Simulation summary

- molybdenum sulfide selenide (MoSeS) in #164: Boltzmann equation in r2SCAN+rVV10 share of the lattice thermal conductivity that is tunnelling between modes at 300 K by the Boltzmann equation in r2SCAN 0.07 %, ratio of the best direction's lattice thermal conductivity to the worst's at 300 K by the Boltzmann equation in r2SCAN 38.64, lattice thermal conductivity in its worst direction at 300 K by the Boltzmann equation in r2SCAN 1.69 W/(m K), mean width of the phonons, as a share of their frequency, at 300 K by the Boltzmann equation in r2SCAN 0.26 %, mean lattice thermal conductivity in r2SCAN with dispersion forces at 300 K 44.14 W/(m K)
- Nb2PS10 in #18: r2SCAN+D4 volume 25.2 Å³/atom; vs expt.: volume = 24.67 Å³/atom (293 K, diffraction)
- Bi3AsTe6 in R3m: strained cells' levels (r2SCAN, without spin-orbit coupling) electrons' deformation potential 4.3 eV
- Al2Fe3Si3 in #2: AMSET without the carriers' screening of phonons (r2SCAN's bands fitted to HSE06's, with spin-orbit coupling) share of polar phonons in the pure crystal's scattering of holes at 600 K 93 %, ratio of the best axis's peak power factor with holes at 600 K by AMSET to the worst axis's at that doping 2.9, peak power factor with holes at 600 K by AMSET along the best axis 37.3 μW/(cm K²), conductivity with 10¹⁹ holes per cm³ at 600 K by AMSET 81 S/cm, mobility with 10¹⁹ holes per cm³ at 600 K by AMSET 50 cm²/(V s)
- ilmenite-type magnesium metastannate: PBE0 computed least direct gap 5.55 eV, density 5.64 g/cm³, energy above competing phases 15 meV/atom
- magnesium hafnate (MgHfO3) in #148, temperature: 300: HSE06 lattice thermal conductivity in its best direction at 300 K by the Boltzmann equation in HSE06 8.60 W/(m K), mean lattice thermal conductivity with one isotope of each element at 300 K by the Boltzmann equation in HSE06 8.57 W/(m K), share of the heat-carrying phonons' scattering that is by four-phonon collisions at 300 K by the Boltzmann equation in HSE06 4.8 %, free path beyond which half of the heat is carried at 300 K by the Boltzmann equation in HSE06 71.1 nm, lattice thermal conductivity along a at 300 K by the Boltzmann equation in HSE06 8.60 W/(m K), lattice thermal conductivity along b at 300 K by the Boltzmann equation in HSE06 8.60 W/(m K)
- double perovskite BiLuO6Sr2: HSE06 energy of formation -2.46 eV/atom
- GaLaTe2 in #166: r2SCANh (remark: without LO-TO splitting) top optical phonon 145 cm-1